Computed values

When TaMo2Pt (space group P42/mmc) is calculated with DFT-PBEsol, the volume is 15.8 Å^3/atom.
When carbon (C) (space group No. 166) is calculated with rVV10, the volume is 9.0 Å^3/atom. Experimentally, C (Fd-3m) has a volume of 5.67 Å³/atom (313 K, diffraction).